First-principles data

We ran HSE06 hybrid DFT on Mo1 Se4 Ti1 in C2/m and found that its calculated band gap is 0.00 eV.
We ran GGA-PBEsol on Ca3 In3 O14 Si2 Ta1 in P321 (with the lattice vectors of Ca3Ga3Si2TaO14) (remark: doubtful) and found that its hole mass (harmonic mean over directions) is 1.188 m_e.
We ran r2SCAN meta-GGA on Co5 Ir1 Ni1 in I4mm and found that its density of states within about 0.4 eV of the Fermi level is 0.936 states/eV per atom, its spin polarisation near the Fermi level is -52.83 % and its largest spin moment on one atom is 2.003 μB.
When Hf2MnPt9 in P4/mmm is calculated with r2SCAN meta-GGA, the density of states within about 0.4 eV of the Fermi level is 0.499 states/eV per atom, the spin polarisation near the Fermi level is 12.16 %, the shear modulus (Hill average) is 100.1 GPa, the Young's modulus (Hill average) is 263.7 GPa, the elastic constant C11 is 336.6 GPa and the elastic constant C12 is 190.0 GPa.
When layered LiCrO2 in R-3m (+0.8% uniaxial strain along [0001]) is calculated with MACE-MPA-0 (machine-learned potential) (remark: not the ground state), the lowest optical phonon at the zone centre (negative if imaginary) is 146.8 cm⁻¹.
When F4 Tl2 Zn1 in I4/mmm ((001) biaxial strain, ε = +1%) is calculated with GGA-PBEsol, the median energy of the optical transitions is 7.080 eV, the energy relative to the unstrained cell is 0.472 meV/atom and the mean in-plane stress, positive in tension is 0.745 GPa.
We ran GGA-PBEsol on double perovskite Sr2MgReO6 and found that its volume is 12.2 Å³ per atom. In the lab, Sr2MgReO6 (I4/mmm) shows a volume of 12.30 Å³/atom (diffraction).
When Ni2 Sb1 Sn1 in P-6m2 ((11-20) biaxial strain, ε = +1.5%) is calculated with PET-OMat-S (machine-learned potential), the volume is 17.6 Å³ per atom.
We ran r2SCAN meta-GGA on U2Ta in I4/mmm and found that its energy of formation is 0.21 eV per atom.
We ran MACE-MPA-0 (machine-learned potential) on Bi2 Fe1 O6 Ru1 in R-3m (remark: without LO-TO splitting) and found that its top optical phonon is 551 cm⁻¹.
We ran HSE06 hybrid DFT on Cd2 Pb1 Se4 Zn1 in Cm and found that its shortest distance from Se to its first shell of neighbours is 2.454 Å and its longest distance from Se to its first shell of neighbours is 2.854 Å.
When Y2Sn3 in Cmcm is calculated with r2SCAN meta-GGA, the density is 6.252 g/cm³, the mean distance to the nearest neighbour is 3.010 Å, the lattice constant a is 4.309 Å, the lattice constant b is 30.73 Å, the lattice constant c is 4.285 Å and the mean distance from the Sn site to its first shell of neighbours is 2.928 Å.
When Ag3 H1 Se1 in Pm-3m (with the lattice vectors of Na3SeH) is calculated with r2SCAN meta-GGA, the mean distance to the nearest neighbour is 2.436 Å and the mean distance from the Ag site to its 2 nearest neighbours is 2.249 Å.
We ran r2SCAN-L on Mg1 Pt4 Zn1 Zr2 in R3m (R3m-type order, 25% pairs of dissimilar atoms) and found that its density of states within about 0.4 eV of the Fermi level is 0.522 states/eV per atom.
We ran HSE06 hybrid DFT on PtAl4Ge in P4/mmm and found that its energy of formation is -0.55 eV per atom.
We ran SCAN on As1 B4 Ga1 Sb4 in Cm ((001) biaxial strain, ε = -3.6%) and found that its density of states within about 0.2 eV of the Fermi level is 0.089 states/eV per atom.